{"compound": "Ni₄Pt₄Fe₂Mn", "space_group": "Immm, no. 71", "method": "SevenNet-0 (machine-learned potential)", "V/N [Å³/atom]": 13.2}
{"compound": "RuNi3Al4", "space_group": "P4/mmm", "method": "r²SCAN", "V/N [Å³/atom]": 12.2}
{"compound": "SrBaPBr", "space_group": "R3m, no. 160", "method": "r²SCAN", "V/N [Å³/atom]": 34.7}
{"compound": "Ti₆SnGePt", "space_group": "P-6, no. 174", "method": "HSE", "V/N [Å³/atom]": 17.1}
{"compound": "ordered Cd₀.₄Zn₀.₆Se", "space_group": "I-4m2, no. 119", "method": "Stillinger-Weber (force field)", "V/N [Å³/atom]": 24.6}
{"compound": "InNbO4", "space_group": "P2/c", "method": "r²SCAN", "V/N [Å³/atom]": 12.1, "experiment": "volume 11.96 Å³/atom (diffraction)"}
{"compound": "MgAlGaHfO6", "space_group": "R3", "method": "r2SCAN-L", "V/N [Å³/atom]": 10.1}
{"compound": "Sc2SbBi", "space_group": "Pbcm", "method": "r²SCAN", "V/N [Å³/atom]": 26.8}